Computed values

Calculations on monoclinic S2Se3Sn3Te [Cm, No. 8] (using the W3Se3S2Te cell parameters) with rev-vdW-DF2 yield a density of states within about 0.2 eV of the Fermi energy of 0.359 states/eV per atom.
With DFT-LDA, we obtain for hexagonal N (nitrogen) [P63/mmc, No. 194] (remark: doubtful) an electron band mass of 1.54 m₀.
With PBEsol+SOC, we obtain for Fe3NiS6 [R-3] a density of states within about 0.2 eV of the Fermi energy of 0.963 states/eV per atom, a maximum local spin moment of 1.031 μB and a highest atom-resolved orbital moment m_L in absolute value of 0.101 μB.
Calculations on UPt [Cmcm] (+1.2% biaxial strain in the (001) plane) with DFT-LDA (remark: doubtful: a label or description may not fit the structure that was computed) yield a maximum local spin moment of 0.511 μB.
Calculations on trigonal Pb3S2Te [P-3m1, No. 164] (P-3m1-type order, 17% pairs of dissimilar atoms) with TPSS (remark: doubtful: it includes the strain energy of another functional's geometry) yield a ΔE_f of -0.49 eV per atom.
With HSE06 hybrid DFT, we obtain for orthorhombic Sc2Sn3Ti3Zr [Amm2, No. 38] a volume of 21.2 Å³ per atom.
Calculations on orthorhombic Fe2ReSi3 [Cmmm, No. 65] (using the MnFe2Si3 cell parameters) with HSE12s yield a theoretical energy band gap of 0.00 eV.
Calculations on orthorhombic B3GaN4 [Imm2, No. 44] (at a pressure of 8 GPa) with r2SCAN+D4 yield a theoretical energy band gap of 1.18 eV.
Calculations on cubic PbPdTi [F-43m, No. 216] with DFT (PBEsol) yield a single-crystal elastic constant C44 of 47.90 GPa, a Poisson's ratio from the Hill-averaged bulk and shear moduli of 0.346, a longitudinal acoustic velocity (polycrystalline average) of 4.211 km s⁻¹, a S-wave velocity of the polycrystalline material of 2.043 km s⁻¹ and a θ_D^el of 251.2 K.
Calculations on TaTi2Se6 [C2/m] with r2SCAN+D3(BJ) yield a cell length a of 16.18 Å, a length of lattice vector b of 3.519 Å, a lattice parameter c of 7.479 Å, a ρ of 6.161 g/cm^3, an average nearest-neighbor distance of 2.551 Å and a β (conventional cell) of 108.1 °.
With r2SCAN meta-GGA, we obtain for M-type gadolinium tantalate [C2/c, No. 15] a volume of 12.7 Å³ per atom. As measured, GdTaO4 (P2/c) has a volume of 12.61 Å³/atom (diffraction).
With DFT (PBEsol), we obtain for monoclinic Ca2O6RuTa [C2/m, No. 12] a density of states within about 0.2 eV of the Fermi energy of 0.413 states/eV per atom, a spin polarization near E_F of -93.51 % and a maximum local spin moment of 0.750 μB.
With r2SCAN meta-GGA, we obtain for trigonal Ge2Se5Sn4Te [P3m1, No. 156] a ΔE_f of -0.30 eV per atom.
With DFT (PBEsol), we obtain for Li4Nb4SO7 [Cm] (+1.5% biaxial strain in the (001) plane) a hole effective mass (harmonic mean over directions) of 0.696 m₀, an E_strained − E_unstrained of 3.941 meV atom⁻¹ and a half-trace of the in-plane stress tensor (compression negative) of 4.386 GPa.
Calculations on wolframite InTaO4 [P2/c] (+2% biaxial strain in the (010) plane) with mBEEF yield an electron band mass of 1.04 m₀.
Calculations on orthorhombic In2Ir2MgNb3Ni [Amm2, No. 38] (using the MgZr3Ir2NiIn2 cell parameters) with r2SCAN+rVV10 yield a density of states within about 0.2 eV of the Fermi energy of 0.651 states/eV per atom.